Within PBE, MnSnBi (Fmmm, #69) (-1.5% equibiaxial strain in (010)) is found to have a unit-cell edge length a of 5.535 Å, a lattice parameter b of 9.915 Å, a c of 9.728 Å, a density of 9.521 g/cm3, a mean nearest-neighbour distance of 2.886 Å and a smallest first-neighbour distance of manganese of 2.767 Å. Within LDA, Ta3VO10 (Pm, #6) (at 6 GPa) is found to have a unit-cell edge length a of 6.373 Å, a lattice parameter b of 3.649 Å, a c of 7.461 Å, a density of 7.305 g/cm3, a mean nearest-neighbour distance of 1.853 Å and a smallest first-neighbour distance of vanadium of 1.667 Å. Within r2SCAN, Ba2SrTi3O9 (Cmmm, #65) (+1.2% [100] uniaxial strain) is found to have a unit-cell edge length a of 5.686 Å, a lattice parameter b of 16.80 Å, a c of 3.955 Å, a density of 5.711 g/cm3, a mean nearest-neighbour distance of 2.145 Å and a smallest first-neighbour distance of titanium of 1.978 Å. Within PBEsol, InGaY2N4 (I-4, #82) (at 10 GPa) is found to have a unit-cell edge length a of 4.948 Å, a c of 9.428 Å, a density of 6.019 g/cm3, a mean nearest-neighbour distance of 2.026 Å and an average Y-site bond length (4 nearest neighbors) of 2.199 Å. Within PBE, TaMo (Cmmm, #65) (-0.8% equibiaxial strain in (001)) is found to have a unit-cell edge length a of 3.207 Å, a lattice parameter b of 4.633 Å, a c of 4.513 Å, a density of 13.71 g/cm3, a mean nearest-neighbour distance of 2.769 Å and a smallest first-neighbour distance of molybdenum of 2.769 Å. Within r2SCAN, In3GaP2As2 (Cm, #8) (-1% [010] uniaxial strain) is found to have a unit-cell edge length a of 13.82 Å, a lattice parameter b of 4.123 Å, a c of 7.257 Å, a density of 5.100 g/cm3, a mean nearest-neighbour distance of 2.482 Å and a smallest first-neighbour distance of indium of 2.544 Å. Within PBEsol, MgZnO2 (P4/mmm, #123) (-1.5% equibiaxial strain in (001)) is found to have a unit-cell edge length a of 2.959 Å, a c of 4.296 Å, a density of 5.372 g/cm3, a mean nearest-neighbour distance of 2.092 Å, a smallest first-neighbour distance of magnesium of 2.092 Å and a maximum distance from Mg to its first-shell neighbors of 2.148 Å. ScMn2OsB4 (Cmcm) was studied in PBE, where its unit-cell edge length a equals 2.950 Å, its lattice parameter b equals 11.30 Å and its c equals 9.408 Å. Within PBE+D3(BJ), HfVPtSe6 (P3m1) (-1% biaxial strain in the (11-20) plane) is found to have a unit-cell edge length a of 3.622 Å, a c of 16.56 Å, a density of 7.863 g/cm3, a mean nearest-neighbour distance of 2.554 Å, a smallest first-neighbour distance of vanadium of 2.518 Å and a maximum distance from V to its first-shell neighbors of 2.549 Å. In the lab, Zn3P2 (tetragonal, P42/nmc) shows a density of 4.55 g/cm³ (286 K). Within r2SCAN, Zn3P2 (Ia-3, #206) is found to have a unit-cell edge length a of 11.34 Å, a density of 4.697 g/cm3 and a mean nearest-neighbour distance of 2.357 Å. Experiment gives TaAs (I41md) a = 3.435, c = 11.641 Å (body-centred tetragonal NbAs type, literature crystal structure determination). TaAs (I41md) was studied in PBEsol, where its unit-cell edge length a equals 3.433 Å, its c equals 11.59 Å, its density equals 12.44 g/cm3 and its mean nearest-neighbour distance equals 2.597 Å. Within PBE, LaBiAl2O6 (I-42m, #121) (-1.5% equibiaxial strain in (001)) is found to have a unit-cell edge length a of 5.290 Å, a c of 7.787 Å, a density of 7.587 g/cm3, a mean nearest-neighbour distance of 2.026 Å, a smallest first-neighbour distance of bismuth of 2.473 Å and a maximum distance from Bi to its first-shell neighbors of 2.942 Å. Within PBEsol, TaNbAsP (Cm, #8) (-1.5% [010] uniaxial strain) is found to have a unit-cell edge length a of 11.98 Å, a lattice parameter b of 3.313 Å, a c of 10.22 Å, a density of 9.720 g/cm3, a mean nearest-neighbour distance of 2.530 Å and a smallest first-neighbour distance of tantalum of 2.504 Å. Within PBEsol, NaLaTi2O6 (Amm2, #38) (-1.2% equibiaxial strain in (010)) is found to have a unit-cell edge length a of 7.699 Å, a lattice parameter b of 5.496 Å, a c of 5.381 Å, a density of 5.158 g/cm3, a mean nearest-neighbour distance of 2.061 Å and a smallest first-neighbour distance of sodium of 2.686 Å. TaWMo2P4 (Pmm2, #25) (+0.8% equibiaxial strain in (001)) was studied in r2SCAN, where its unit-cell edge length a equals 3.236 Å, its lattice parameter b equals 3.280 Å, its c equals 11.25 Å, its density equals 9.463 g/cm3, its mean nearest-neighbour distance equals 2.476 Å and its smallest first-neighbour distance of molybdenum equals 2.466 Å. Within PBE, MnCoNi6 (C2/m, #12) is found to have a unit-cell edge length a of 7.923 Å, a lattice parameter b of 3.551 Å, a c of 7.096 Å, a density of 8.668 g/cm3, a mean nearest-neighbour distance of 2.485 Å and a conventional unit cell angle β of 116.6 deg. Within PBE, MgHfSi2O7 (C2, #5) (+3% [010] uniaxial strain) is found to have a unit-cell edge length a of 6.523 Å, a lattice parameter b of 8.748 Å, a c of 4.706 Å, a density of 4.729 g/cm3, a mean nearest-neighbour distance of 1.723 Å and a smallest first-neighbour distance of hafnium of 2.061 Å. Within r2SCAN, Pd4GeSi (P-6, #174) (-0.75% equibiaxial strain in (0001)) is found to have a unit-cell edge length a of 6.538 Å, a c of 7.075 Å, a density of 10.01 g/cm3, a mean nearest-neighbour distance of 2.490 Å, a smallest first-neighbour distance of germanium of 2.444 Å and a maximum distance from Ge to its first-shell neighbors of 2.754 Å. Experiment gives unstrained HfO2 (phase not stated) a density of 10.2 g/cm³. HfO2 (Pca21, #29) (-1.2% equibiaxial strain in (001)) was studied in PBEsol, where its unit-cell edge length a equals 5.142 Å, its lattice parameter b equals 4.938 Å, its c equals 5.062 Å, its density equals 10.88 g/cm3, its mean nearest-neighbour distance equals 2.044 Å and its smallest first-neighbour distance of hafnium equals 2.014 Å. MnFeCoNi (P2/m) (-0.75% biaxial strain in the (001) plane) was studied in PBE, where its unit-cell edge length a equals 4.328 Å, its lattice parameter b equals 2.454 Å, its c equals 4.362 Å, its density equals 8.702 g/cm3, its mean nearest-neighbour distance equals 2.454 Å and its smallest first-neighbour distance of manganese equals 2.454 Å. Within PBEsol, Sn3GeO8 (Cmmm, #65) is found to have a unit-cell edge length a of 6.610 Å, a lattice parameter b of 6.637 Å, a c of 6.268 Å, a density of 6.724 g/cm3 and a mean nearest-neighbour distance of 1.973 Å. Within PBEsol, CrZrCN (R3m, #160) (-0.5% equibiaxial strain in (0001)) (remark: not the ground state) is found to have a unit-cell edge length a of 3.127 Å, a c of 14.64 Å, a density of 6.800 g/cm3, a mean nearest-neighbour distance of 2.130 Å, a smallest first-neighbour distance of carbon of 2.070 Å and a maximum distance from C to its first-shell neighbors of 2.278 Å. ScNbSi2 (Pmc21) was studied in PBE, where its unit-cell edge length a equals 3.731 Å, its lattice parameter b equals 5.187 Å, its c equals 6.787 Å, its density equals 4.907 g/cm3 and its mean nearest-neighbour distance equals 2.546 Å. Within PBE, La3LuO4Cl4 (I4mm) is found to have a unit-cell edge length a of 5.744 Å, a c of 13.95 Å, a density of 5.752 g/cm3 and a mean nearest-neighbour distance of 2.574 Å. PbTi2SnS6 (P4/mmm, #123) was studied in PBE, where its unit-cell edge length a equals 4.759 Å, its c equals 9.514 Å, its density equals 4.731 g/cm3 and its mean nearest-neighbour distance equals 2.572 Å. Within PBEsol, Na3Cd2 (P4/mmm) (at 2 GPa) is found to have a unit-cell edge length a of 3.748 Å, a c of 17.45 Å, a density of 3.981 g/cm3, a mean nearest-neighbour distance of 3.146 Å and a first-shell ⟨d⟩ at the Cd site of 3.147 Å. Within PBEsol, SnSi6C7 (R3m, #160) is found to have a unit-cell edge length a of 3.148 Å, a c of 54.31 Å, a density of 3.968 g/cm3 and a mean nearest-neighbour distance of 1.897 Å. As measured, Cu2MnSnS4 (I-42m) has a = 5.514, c = 10.789 Å (single crystal, 15.2 K, single-crystal neutron diffraction) and a density of 4.32 g/cm³ (tetragonal, X-ray density). stannite Cu2MnSnS4 (I-42m) was studied in PBE, where its unit-cell edge length a equals 5.515 Å, its c equals 10.90 Å, its density equals 4.298 g/cm3, its mean nearest-neighbour distance equals 2.351 Å, its smallest first-neighbour distance of tin equals 2.480 Å and its maximum distance from Sn to its first-shell neighbors equals 2.480 Å. GaAl2 (I4/mmm, #139) was studied in PBEsol, where its unit-cell edge length a equals 2.895 Å, its c equals 11.91 Å, its density equals 4.113 g/cm3 and its mean nearest-neighbour distance equals 2.839 Å. Within PBE, CdZn2S3 (P3m1) is found to have a unit-cell edge length a of 3.949 Å, a c of 19.57 Å, a density of 4.265 g/cm3, a mean nearest-neighbour distance of 2.385 Å, a smallest first-neighbour distance of cadmium of 2.510 Å and a maximum distance from Cd to its first-shell neighbors of 2.552 Å. Experiment gives TiNi2Al (Fm-3m) a = 5.865 Å (L2_1) and a density of 6.38 g/cm³ (DO3). β′-TiNi2Al was studied in PBEsol, where its unit-cell edge length a equals 5.828 Å, its density equals 6.449 g/cm3 and its mean nearest-neighbour distance equals 2.524 Å. Within PBEsol, Cr6Cu2CN (Fm-3m) (+1.2% biaxial strain in the (111) plane) is found to have a unit-cell edge length a of 7.542 Å, a density of 7.205 g/cm3, a mean nearest-neighbour distance of 2.031 Å, a smallest first-neighbour distance of chromium of 1.877 Å, a maximum distance from Cr to its first-shell neighbors of 1.894 Å and a strain component in the direction normal to (111) of -1.388 %.